Simulation summary

Compound & Space group & Case & experiment & Functional & Remark & Result \\
\hline
CaZrSb & P4/nmm & - & - & PET-OMAD-S (machine-learned potential) & - & V/N 26 Å³/atom \\
AlScSrTeSe₃ & Aem2, No. 39 & - & - & DFT (PBEsol) & - & εs 13 \\
MgY2ScN & P4/mmm & - & - & PET-OMAD-S (machine-learned potential) & - & V/N 21 Å³/atom \\
Pb₃Ca₂BaS₆ & C2/m, No. 12 & - & - & TASK & - & directionally averaged hole effective mass (harmonic mean) 0.416 m_0 \\
nickel(II) telluride (NiTe) & R3̄m, No. 166 & - & NiTe (P63/mmc): volume 18.15 Å³/atom (diffraction) & BEEF-vdW & - & V/N 22 Å³/atom \\
ordered Ge₀.₇₅Si₀.₂₅ & Pmma, No. 51 & - & - & SOGGA11 & without LO-TO splitting & highest Γ-point phonon frequency 389 cm⁻¹ \\
OsRbCsO₂F₄ & Cm, No. 8 & under biaxial strain of -1.5% in the (001) plane & - & DFT (PBEsol) & - & min. optical phonon freq. at Γ (imag. as negative) 49.15 cm⁻¹ \\
LaY2In & Pmm2 & - & - & MS-PBEl & - & density of states within about 0.2 eV of the Fermi energy 1.349 states/eV per atom; mean magnitude of the group velocity on the Fermi surface 2.392 10⁵ m/s \\
PbSnNi₂O₆ & R3, No. 146 & - & - & r2SCAN+rVV10 & - & V/N 11 Å³/atom \\
AlNi₂Mg & P4/mmm, No. 123 & +1.5% axial strain in the [110] direction & - & DFT (PBEsol) & without LO-TO splitting & highest Γ-point phonon frequency 330 cm⁻¹ \\
AlN & R3m & at 5 GPa & AlN (F-43m): smallest direct gap 5.93 eV (film, spectroscopic ellipsometry) & r2SCAN0 & - & calculated lowest direct band-gap energy E_dir 6.977 eV \\
GeCu₂O₄ & Fddd, No. 70 & under biaxial strain of -1% in the (110) plane & - & DFT (PBEsol) & doubtful: it relaxed to a cell whose proportions differ from the given one's by over 8% & V/N 11 Å³/atom \\
Al₂InSe₃ & C2/m, No. 12 & - & - & PET-OMat-S+D3(BJ) (machine-learned potential) & without LO-TO splitting & highest Γ-point phonon frequency 432 cm⁻¹ \\
Li4RaSb2 & R-3m & +1% biaxial strain in the (0001) plane, other dimensions held & - & DFT (PBEsol) & - & min. optical phonon freq. at Γ (imag. as negative) 58.39 cm⁻¹ \\
CoMnZrGe & F4̄3m, No. 216 & under biaxial strain of -3% in the (001) plane & - & hybrid DFT (HSE06) & - & calculated lowest direct band-gap energy E_dir 1.393 eV; strain energy 32.26 meV/atom; average in-plane stress (σxx + σyy)/2 (tensile > 0) -13.30 GPa \\
PbSnGe₃Si₃ & Pm, No. 6 & under biaxial strain of +2% in the (001) plane & - & PET-OMAD-S (machine-learned potential) & - & strain energy 6.977 meV/atom; average in-plane stress (σxx + σyy)/2 (tensile > 0) 2.230 GPa \\
zinc-blende ZnS & F-43m & +1% biaxial strain in the (111) plane & unstrained ZnS (F-43m): volume 19.09 Å³/atom (diffraction) & DFT (LDA) & - & V/N 19 Å³/atom \\
In₄Cu₂SbPS₄ & C222, No. 21 & - & - & PET-OMat-S (machine-learned potential) & - & Hill-averaged shear modulus GH 22.55 GPa; VRH Young's modulus 59.60 GPa; Poisson's ratio (Hill) 0.322; longitudinal sound speed in the polycrystalline material 4.199 km/s; transverse wave speed cT in a polycrystalline solid 2.153 km/s; Debye temperature from elastic constants 246.6 K \\
indium(III) nitride (InN) & F4̄3m, No. 216 & under biaxial strain of -1.6% in the (001) plane & unstrained InN (P63mc): volume 15.39 Å³/atom (diffraction) & vdW-DF2 & - & V/N 17 Å³/atom \\
Fe₂VNbSb₂ & P4̄m2, No. 115 & - & - & hybrid DFT (HSE06) & - & calculated band gap 1.2 eV \\
NiAu₂Sr₂O₂Se₂ & I4/mmm, No. 139 & - & - & DFT (PBEsol) & - & crystal density 8.777 g/cm3; mean distance to the closest neighbouring atom 2.477 angstrom; unit-cell parameter a 3.965 angstrom; c 19.68 angstrom; avg. NN distance at the Au site (8 neighbors) 2.801 angstrom \\
Rh₂MnSi & Fm3̄m, No. 225 & - & - & DFT (PBEsol) & - & V/N 13 Å³/atom \\
ordered Ga₀.₅Al₀.₅P & P4̄m2, No. 115 & P = 4.5 GPa & - & DFT (PBEsol) & - & V/N 19 Å³/atom \\
PtSi₂ & Pnnm, No. 58 & - & - & r2SCAN+rVV10 & - & V/N 16 Å³/atom \\